Compound & Symmetry & System & Theory & Remark & Result & lab value \\
\hline
Zr$_{2}$Pd$_{3}$NiAl$_{2}$ & #156 & (11$\bar{2}$0)-oriented surface, 8.4-Å-thick slab & HSE06 & - & calculated VBM–CBM gap 0.00 eV & - \\
LiTiSi$_{2}$O$_{6}$ clinopyroxene & #15 & (110)-oriented surface, 12.6-Å-thick slab & r²SCAN & - & γ$_{surf}$ 0.88 J/m² & - \\
Fe$_{5}$Ga & #12 & - & r²SCAN & - & magnetic moment per atom 2.09 Bohr magnetons per atom & - \\
V$_{2}$Mo$_{2}$Al$_{3}$ & #166 & $\mathrm{Va_{V}}^{×}$, 28-atom cell, chemical potentials of the pure elements & PBEsol & - & defect formation enthalpy ΔH$_{f}$ 2.07 eV & - \\
ScHfAu$_{4}$ & #12 & (010)-oriented surface, 5.3-Å-thick slab & optB88-vdW & - & electronic DOS in a window of about ±0.2 eV centered on the Fermi energy 0.770 states/eV per atom & - \\
K$_{2}$IrO$_{4}$ & #12 & (001)-oriented surface, 11.6-Å-thick slab & r²SCAN & - & workfunction 3.17 eV & - \\
NbAu$_{2}$Zn$_{3}$ & #123 & (110)-oriented surface, 8.1-Å-thick slab & PBEsol & - & electronic DOS in a window of about ±0.2 eV centered on the Fermi energy 0.421 states/eV per atom & - \\
RbGaPH & #156 & (11$\bar{2}$0)-oriented surface, 5.9-Å-thick slab & HSE06 & - & ionisation energy 3.87 eV & - \\
BaAuGa & #198 & (001)-oriented surface, 10.4-Å-thick slab & HISS & doubtful: it includes the strain energy of another functional's geometry & γ$_{surf}$ 0.76 J/m² & - \\
Ta$_{8}$Ru & #139 & (110)-oriented surface, 13.8-Å-thick slab & PBEsol & - & γ$_{surf}$ 2.79 J/m² & - \\
TaMnPt$_{2}$ & #123 & $\mathrm{Pt_{Ta}}^{×}$, 32-atom cell, chemical potentials of the pure elements & r²SCAN & - & defect formation enthalpy ΔH$_{f}$ 0.06 eV & - \\
MgPd$_{2}$Cu & #12 & $\mathrm{Zn_{Cu}}$, substituted fraction x = 1/8 & SevenNet-0 (machine-learned potential) & - & substitution energy E$_{sub}$ -0.85 eV & - \\
molybdic anhydride-II & #11 & $\mathrm{Bi_{Mo}}$, 25% Bi doping & r2SCAN+rVV10 & - & lattice parameter a 3.906 angstrom; lattice constant b 3.784 angstrom; length of lattice vector c 7.214 angstrom; ⟨d⟩ from the doped site to its 4 NNs 2.059 angstrom; relative change in mean atomic volume 3.432 % & - \\
Y$_{4}$IrAg$_{3}$ & #123 & - & r2SCAN+rVV10 & - & electronic DOS in a window of about ±0.2 eV centered on the Fermi energy 0.701 states/eV per atom & - \\
elemental silicon & #206 & $\mathrm{Pb_{Si}}$, substituted fraction x = 1/64 & PBEsol & - & substitution energy E$_{sub}$ 1.20 eV & - \\
KBiSeTe & #160 & (11$\bar{2}$0)-oriented surface, 10.9-Å-thick slab & HSE06 & - & calculated minimum vertical band gap 1.775 eV & - \\
UMoC$_{2}$ & #62 & (100)-oriented surface, 11.2-Å-thick slab & PBEsol & - & workfunction 3.80 eV & - \\
Hf$_{2}$VSnSe$_{8}$ & #10 & two-dimensional structure, 1 layer thick & rVV10 & not the ground state & cleavage energy E$_{cl}$ 0.41 J/m² & - \\
GeCu$_{2}$O$_{4}$ & #15 & - & mBJ & - & highest spin magnetic moment among all atomic sites 0.779 μB & GeCu2O4 (I41/amd): ordered moment 0.89 μB (for Cu, roughly, at 2 K, by neutron diffraction, on a powder) \\
ZnVO$_{3}$ & #63 & - & DD-PBE0 & - & calculated VBM–CBM gap 4.10 eV & - \\
Ru$_{2}$RhNi$_{2}$Al$_{5}$ & #99 & (110)-oriented surface, 4.2-Å-thick slab & r²SCAN & - & γ$_{surf}$ 2.20 J/m² & - \\
CaRu2Zn2B & P4/mmm & neutral B vacancy, 24-atom cell & r²SCAN & - & electronic DOS in a window of about ±0.4 eV centered on the Fermi energy 0.792 states/eV per atom & - \\
stannite CZGeSe & #121 & $\mathrm{Ti_{Ge}}$, substituted fraction x = 1/4 & r²SCAN & - & calculated largest gap near E$_{F}$ 0.413 eV; calculated E$_{LUMO}$ − E$_{HOMO}$ 0.413 eV & undoped Cu2ZnGeSe4 (tetragonal): band gap 1.63 eV \\
Pb$_{7}$S$_{6}$Te & #166 & - & r²SCAN & - & formation enthalpy -0.65 eV per atom & - \\